Computed values

When Al₂HgTe₄ (I4̄) is calculated with HSE06@PBE, the calculated band gap is 1.83 eV.
When ordered Si₀.₅Sn₀.₅ (P6̄m2) (biaxially strained by +2.25% in the (0001) plane) is calculated with GFN1-xTB (tight binding), the volume per atom is 27.9 Å3/atom.
We ran revTPSS on ordered HgS₀.₅Se₀.₅ (P3m1) (remark: doubtful: it includes the strain energy of another functional's geometry) and found that its enthalpy of formation is -0.10 eV/atom.
When α′-InAg₃ (Pm3̄m) (under an applied pressure of 7.5 GPa) is calculated with PBEsol, the volume per atom is 16.7 Å3/atom. Experimentally, InAg3 (Pm-3m) at ambient pressure has a volume of 17.79 Å³/atom (diffraction).
We ran PET-OMAD-S (machine-learned potential) on NaCl-type YS (under an applied pressure of 1.5 GPa) and found that its volume per atom is 20.0 Å3/atom. Experimentally, YS (Fm-3m) at ambient pressure has a volume of 20.65 Å³/atom (diffraction).
We ran rVV10 on L10 ZnPd and found that its volume per atom is 14.8 Å3/atom. Experiment gives ZnPd (P4/mmm) a volume of 14.06 Å³/atom (diffraction).
We ran SevenNet-0 (machine-learned potential) on Ti4V2CN (P-3m1) and found that its lowest zone-centre optic mode frequency (negative when imaginary) is 46.43 1/cm.
When HgNa₂O₂ (I4/mmm) (-4.5% biaxial strain in (001), no Poisson relaxation) is calculated with r2SCAN (remark: doubtful), the orientationally averaged effective hole mass (harmonic average) is 1.862 m_e.